Crystal; Symmetry; expt.; Method; Static relative permittivity
cristobalite-type BPO4; I-4; -; PBEsol; 5
X2-Y2SiO5; C2/c; static permittivity = 9.8 (least principal value, infrared generalized ellipsometry); HSEsol; 10
CaV2O6; C2/m; static permittivity = 10.2 (powder, microwave dielectric measurement); r2SCANh; 11
BaTm2ZnO5; Pnma; static permittivity = 16.1 (at 9.9 GHz); PBEsol; 20